Computed values

At the r²SCAN level, Ag5Zn4Al [P4/mmm] shows a calculated bandgap of 0.00 eV.
At the r2SCAN+rVV10 level, WMo3S6Se2 [Imm2] (at 1 GPa) shows a direction-averaged hole mass mh (harmonic mean) of 0.735 mₑ.
At the HSE level, trititanium aluminide [P63/mmc] (-0.5% biaxial strain in the (11-20) plane) shows an atomic volume of 16.3 Å^3/atom. In experiments on unstrained Ti3Al (P63/mmc), the volume is 16.72 Å³/atom (300 K, diffraction).
At the vdW-DF3-opt1 level, Ni2GeS4 [Fd-3m] shows an atomic volume of 16.6 Å^3/atom.
At the N12 level, Co3GaAl2 [I4/mmm] (I4/mmm order with 56% unlike pairs) shows an optical reflectivity at a wavelength of 589 nm of 49.50 %, a real part of the complex refractive index at 589 nm of 2.710, an extinction coefficient κ (λ = 589 nm) of 2.775, a real part of the complex refractive index at 193 nm of 2.582 and an extinction coefficient κ (λ = 193 nm) of 2.478.
According to vdW-DF2, Ag6AsPS6 [R3] (at 0.5 GPa) has an effective mass of electrons of 0.52 mₑ.
At the PET-OMat-S (machine-learned potential) level, Nb6WFe [Amm2] shows a lowest zone-center optical phonon frequency (negative if imaginary) of 127.6 cm-1.
According to r²SCAN, Gd4PtHg2Ga [Pmmm] (-1.5% uniaxial strain along [010]) has a density of states within about 0.2 eV of the Fermi energy of 0.740 states/eV per atom, a spin polarization ratio near the Fermi energy of 22.00 %, a highest spin magnetic moment among all atomic sites of 7.217 Bohr magnetons, a strain energy of 0.517 meV/atom and a uniaxial stress σ (positive in tension) of -0.528 GPa.